First-principles data

- Mn3OF5 (P-1, no. 2), +4.5% biaxial strain parallel to (001): PBEsol (remark: not the ground state) unit-cell edge length a 5.979 angstrom, b lattice parameter 6.006 angstrom, lattice constant c 7.462 angstrom, ρ_calc 4.008 g/cm3, nearest-neighbor distance averaged over all atoms 2.013 angstrom, shortest bond length from O to its first coordination sphere 1.901 angstrom
- MnCuSSe, isolated sheet: WC (remark: not the ground state; doubtful) vacuum work function 5.0 eV
- Heusler VFe2Al: PBE average volume per atom 12 Å³ per atom
- Li8HfO6 (R-3): TASK hole eff. mass (directional harmonic avg.) 1.501 m0
- MgGe2TeO6 (Fm-3m, no. 225): PBEsol average volume per atom 12 Å³ per atom
- SrZrSb2 (R-3m, no. 166): PET-MAD-S 1.6 (machine-learned potential) (remark: without LO-TO splitting) highest Γ-point phonon frequency 184 cm-1
- iron antimonate (Cmmm, no. 65), uniaxial strain ε = +1.2% along [010]: PBEsol average volume per atom 11 Å³ per atom
- hexagonal-diamond germanium (P63/mmc, no. 194), -1.6% biaxial strain parallel to (10-10): MACE-MPA-0+D3(BJ) (machine-learned potential) (remark: without LO-TO splitting) highest Γ-point phonon frequency 296 cm-1 [measured: unstrained Ge (4-layer polytype, P63/mmc): highest zone-centre phonon 299 cm⁻¹ (powder, Raman)]
- Mg2AsCl (R3m, no. 160), -1.5% biaxial strain parallel to (0001): PET-OMat-S+D3(BJ) (machine-learned potential) average volume per atom 25 Å³ per atom
- sulvanite Cu3NbTe4 (P-43m): MACE-MPA-0+D3(BJ) (machine-learned potential) average volume per atom 25 Å³ per atom
- CdI2-type hafnium disulfide, uniaxial strain ε = +1% along [11-20]: PBE+D3(BJ) mean lateral strain ε_lat -0.173 %
- ordered Mo0.5W0.5Se2 (P-3m1, no. 164): PBE CBM effective mass 0.52 m0